Cu7Ag (Fm-3m) by r2SCAN -> calculated density 9.38 g cm⁻³, energy relative to the most stable decomposition products 71 meV atom⁻¹, cohesive energy per atom 3.70 eV per atom, total density of states (TDOS) at EF 0.28 per eV per atom
MgZn2As2 (P-3m1), temperature: 300, mass of: Mg, mass: 40.1 by Boltzmann equation in r²SCAN+rVV10, with Mg's mass set to 40.1 -> r2SCAN Boltzmann-transport lattice thermal conductivity κ_lat at 300 K, averaged over x, y and z, with the mass of one element artificially changed 2.63 W m⁻¹ K⁻¹, largest eigenvalue of κ_lat (r2SCAN, phonon BTE, T = 300 K, one element's mass altered) 2.92 W m⁻¹ K⁻¹, lattice thermal conductivity along the least conductive direction at 300 K (BTE, r2SCAN, one element's atomic mass modified) 2.07 W m⁻¹ K⁻¹, r2SCAN-BTE phonon thermal conductivity anisotropy factor (highest/lowest direction) at 300 K after changing the atomic mass of one element 1.41, isotopically pure average lattice thermal conductivity at 300 K (r2SCAN, BTE, one element's mass changed) 2.65 W m⁻¹ K⁻¹, mean relative phonon linewidth at 300 K (BTE, r2SCAN, one element's mass changed) 4.97 %
MgAl2SiN4 (I-42m) by r2SCAN -> calculated density 3.22 g cm⁻³, energy relative to the most stable decomposition products 42 meV atom⁻¹, cohesive energy per atom 5.55 eV per atom
Ra5Nb4O15 (P-3m1) by DD-RSH-CAM with spin-orbit coupling -> offset of the lowest direct gap above the band gap calculated with DD-RSH-CAM 0.03 eV
Ag2HgGeSeS3 (Pmn21), carriers: holes, per-atom: 0.1 by r2SCAN -> SC transition temperature (r2SCAN, hole-doped, 0.1 h⁺/atom) 0.2 K, superconducting critical temperature Tc at a hole doping of 0.1 per atom (anisotropic theory, r2SCAN) 0.2 K, r2SCAN electron-phonon coupling constant λ at a doping of 0.1 holes per atom 0.37, logarithmic average frequency of the Eliashberg function α²F(ω) from r2SCAN with 0.1 doped holes per atom 7.8 meV
Mg4ZrPd15 (115) surface (P4/mmm) by r2SCAN -> surface energy 1.45 J m⁻²
ordered Mg0.75Zn0.25Te (P-43m) by r2SCAN -> theoretical minimum direct band gap 2.42 eV
Hf2CP (P63/mmc) by r2SCAN -> cell volume per atom 15.2 Å³ per atom
Ruddlesden–Popper Sr3Ti2O7 (I4/mmm) by HSE06 -> theoretical minimum direct band gap 3.73 eV, theoretical fundamental gap including spin–orbit effects 3.44 eV; vs experiment: band gap 3.22 eV (powder, photoelectrochemical photocurrent spectrum)
Sr3Fe2MoO9 (P-3c1) by r²SCAN+U -> calculated density 5.55 g cm⁻³, energy relative to the most stable decomposition products -6 meV atom⁻¹
sodium tetrafluoridobromate(III) (NaBrF4) (I4/mcm) by HSE06+D3 -> net spin moment 0.00 Bohr magnetons per atom
BaCrReO6 (P312) by r2SCAN -> net spin moment 0.00 Bohr magnetons per atom
Li2CuW2O8 (P-1) by r²SCAN+U (remark: without scattering by spins) -> κph,a (300 K, r2SCAN+U BTE) 5.18 W m⁻¹ K⁻¹, b-axis lattice thermal conductivity κl at T = 300 K from Boltzmann transport theory at the r²SCAN+U level 5.22 W m⁻¹ K⁻¹, lattice thermal conductivity along the c axis at 300 K (BTE, r2SCAN+U) 4.35 W m⁻¹ K⁻¹, maximum directional κL at 300 K from the r2SCAN+U phonon Boltzmann transport equation 6.23 W m⁻¹ K⁻¹, r2SCAN+U BTE mean phonon thermal conductivity at 300 K neglecting phonon-isotope scattering 4.72 W m⁻¹ K⁻¹
Cu2HgSnTe2Se2 (C2), temperature: 300 by Boltzmann equation in the hybrid HSE06 -> avg. phonon linewidth/frequency (300 K, BTE, HSE06) 3.68 %, HSE06 BTE fraction of phonon thermal conductivity arising from intermode tunneling at 300 K 3.56 %
Ag2HgO2 (P43212) by r2SCAN -> calculated density 9.19 g cm⁻³, energy relative to the most stable decomposition products -19 meV atom⁻¹, cohesive energy per atom 2.65 eV per atom
U3Ni3Sn4 (I-43d), (211) surface by r2SCAN -> surface energy 1.29 J m⁻²
calcite lutetium orthoborate by r2SCAN -> G 70 GPa, Young's modulus 184 GPa
Cs2Sr(CO3)2 (R-3m) by rev-vdW-DF2 -> net spin moment 0.00 Bohr magnetons per atom
silicon(IV) selenide (SiSe2) (P21/c) by r²SCAN, of the electrons alone, at long wavelengths -> birefringence magnitude 0.189, refraction index 2.235
spinel CuInSnS4 (Imma), temperature: 300 by HSE06 -> largest principal value of the lattice thermal conductivity tensor at 300 K (HSE06, phonon BTE) 3.01 W m⁻¹ K⁻¹, average isotopically pure lattice thermal conductivity at 300 K (BTE, HSE06) 2.56 W m⁻¹ K⁻¹, relative weight of the four-phonon channel in the scattering of phonons that carry heat, from HSE06-based Boltzmann transport at 300 K 11.4 %, Λ at κ_cum/κL = 0.5 (HSE06 phonon BTE, 300 K) 46.2 nm, phonon thermal conductivity along a at 300 K from the BTE with HSE06 force constants 2.04 W m⁻¹ K⁻¹, lattice thermal conductivity along the b axis at 300 K from the Boltzmann transport equation with HSE06 3.01 W m⁻¹ K⁻¹
Y2Zn3 (Immm), start: r²SCAN by G0W0 from r²SCAN -> G0W0 quasiparticle lifetime of electrons 2 eV above the Fermi level 2.67 fs, electron inelastic mean free path λ at 2 eV in the G0W0 approximation 1.1 nm, hot-hole lifetime at 2 eV (G0W0) 2.1 fs, inelastic mean free path (IMFP) of 2 eV holes from G₀W₀ 1.4 nm, electron inelastic mean free path λ at 5 eV in the G0W0 approximation 0.4 nm
Gd3SbO3 (C2/m) by r2SCAN -> E_form -3.03 eV per atom
Bi3SeS3 (P21/m) by r²SCAN+rVV10 -> lowest of the three principal plasma energies 0.76 eV, ratio of the two largest principal plasma energies (smaller/larger) 0.73, solar absorption efficiency of a flat surface 50 %, visible light transmission (VLT) at 10 nm film thickness 19 %, plasmonic figure of merit −ε′/ε″ at 633 nm 0.00, R(633 nm) 44 %
Zn2TaN3 (Cmc21) by DD-r²SCANH with spin-orbit coupling -> offset of the lowest direct gap above the band gap computed with DD-r²SCANH 0.07 eV
In2TeS4 (C2/m) by DD-r²SCANH with spin-orbit coupling -> offset of the lowest direct gap above the band gap computed with DD-r²SCANH 0.26 eV
ordered SnTe0.875Se0.125 (R3m) by r2SCAN -> net spin moment 0.00 Bohr magnetons per atom
MgNb4O10 (P1) by r2SCAN -> theoretical electronic band gap 0.54 eV
W3Si4 (I4/mmm) by Ziman's formula (on r²SCAN's electron-phonon coupling, with PBEsol's spin-orbit correction) -> d ln ρe-ph/dT at T = 300 K (r2SCAN, SOC-corrected where applicable) 0.399 % per K
AgTaS2 (P63mc) by r²SCAN+rVV10 -> bulk elastic modulus 112 GPa
Sc6Ir2O (P21/c) by r2SCAN -> mean screening shift of the Sc 2p3/2 core level 0.21 eV
BaMg2F6 (P4/mmm) by r2SCAN -> bulk elastic modulus 80 GPa
GdAgTe2 (P-421m) by PBEsol, on the structure from r²SCAN -> electronic part of the relative permittivity (εel) 12.47